Calculated properties

## Co2Rh4Ir3 (No. 12)
r²SCAN results
atomic volume: 13.4 Å³ per atom

## BaCu(SeO3)2 (No. 14)
r2SCAN+U results
atomic volume: 15.7 Å³ per atom
experimental value: BaCu(SeO3)2 (C2/c): volume 16.47 Å³/atom (diffraction)

## Pt2Ga5 (No. 15)
r²SCAN results
atomic volume: 17.2 Å³ per atom

## Sr2AgIn3 (Cm)
r²SCAN results
atomic volume: 28.7 Å³ per atom

## SrAg2Sn2 (P4/nmm)
r²SCAN results
atomic volume: 25.5 Å³ per atom
experimental value: SrAg2Sn2 (I4/mmm): volume 25.58 Å³/atom (diffraction)

## Dy(NO3)3 (No. 14)
r2SCAN+rVV10 results
atomic volume: 12.1 Å³ per atom

## K2PO4 (No. 14)
r²SCAN results
atomic volume: 15.5 Å³ per atom

## La4AuGa3 (No. 25)
r²SCAN results
atomic volume: 27.9 Å³ per atom

## BaY2Pt9 (No. 166)
r²SCAN results
atomic volume: 18.9 Å³ per atom

## BaAu5Ga3 (No. 63)
r²SCAN results
atomic volume: 21.0 Å³ per atom

## Ni5Cu2Zn2 (No. 2)
r²SCAN results
atomic volume: 11.2 Å³ per atom

## YAuSi2 (No. 63)
r²SCAN results
atomic volume: 18.8 Å³ per atom

## KScS4 (No. 125)
r²SCAN results
atomic volume: 21.4 Å³ per atom

## Sc8CoAu2 (C2/m)
r²SCAN results
atomic volume: 20.9 Å³ per atom

## Ta2CrB6 (No. 191)
r²SCAN results
atomic volume: 8.8 Å³ per atom

## Pd5CuAg2 (No. 139)
r²SCAN results
atomic volume: 15.2 Å³ per atom

## FeAu2ScO6 (No. 15)
r2SCAN+U results
atomic volume: 12.3 Å³ per atom

## La6PdAu2 (P21/c)
r²SCAN results
atomic volume: 32.5 Å³ per atom

## CoAlOsO6 (P-31c)
r2SCAN+U results
atomic volume: 10.1 Å³ per atom

## AgCuPuO5 (No. 15)
r2SCAN+U results
atomic volume: 14.4 Å³ per atom

## SrZrRh (No. 129)
r²SCAN results
atomic volume: 27.0 Å³ per atom

## Ac4NiAl3O12 (No. 139)
r2SCAN+U results
atomic volume: 11.6 Å³ per atom

## Tl5Pu3O12 (No. 189)
r²SCAN results
atomic volume: 18.4 Å³ per atom

## Cs2Cu2CdBr6 (No. 12)
r2SCAN+rVV10 results
atomic volume: 31.2 Å³ per atom